Computed values

At the DFT-PBEsol level, InGaAl₂P₄ (R3m, No. 160) (+1.5% biaxial strain in the (10-10) plane, other dimensions held) shows an average nearest-neighbour interatomic distance of 2.405 angstrom, a shortest bond length from Al to its first coordination sphere of 2.378 angstrom and a longest center-to-vertex distance in the Al coordination polyhedron of 2.419 angstrom.
At the MACE-MPA-0 (machine-learned potential) level, InAlPSb (P4̄m2, No. 115) shows an elastic modulus C44 of 34.80 GPa, a Poisson's ratio (Hill) of 0.307, a Vickers hardness HV from an empirical formula of 3.877 GPa, a polycrystalline longitudinal elastic wave velocity vl of 4.573 km s⁻¹, a transverse sound velocity vt of the polycrystalline aggregate of 2.413 km s⁻¹ and a θD from the mean sound velocity of 265.4 K.
According to CHGNet 0.3.0+D3(BJ) (machine-learned potential), Na₃LiZn₂S₄ (Imm2, No. 44) (at 5 GPa) has an average volume per atom of 16.9 Å³ per atom.
According to DFT-PBEsol, Cu6Ir3Pt (P-6m2) (+1.2% biaxial strain in the (0001) plane) has a strain component in the direction normal to (0001) of -0.937 %.
According to DFT (LDA), Cs₂InBiF₆ (Fm3̄m, No. 225) has a lowest zone-center optical phonon frequency (negative if imaginary) of -89.32 1/cm.
At the DFT-r2SCAN level, MoRuN₂ (P3̄m1, No. 164) (remark: doubtful: the cells may differ in a second way, such as a distortion that only some of them made, so their differences needn't come from the stated change) shows a DOS within ~0.4 eV of EF of 0.722 states/eV per atom.
Measurements on unstrained SiO2 (C2221) find a volume of 15.08 Å³/atom (diffraction). According to DFT-PBE, orthorhombic tridymite (SiO₂) (C222₁, No. 20) (+2% biaxial strain in the (001) plane) has an average volume per atom of 16.3 Å³ per atom.
According to PBE+D3(BJ), CuInNF (R3m) has a lattice parameter a of 3.370 angstrom, a lattice parameter c of 15.84 angstrom, a ρ of 6.758 g/cm3 and an average nearest-neighbour interatomic distance of 2.255 angstrom.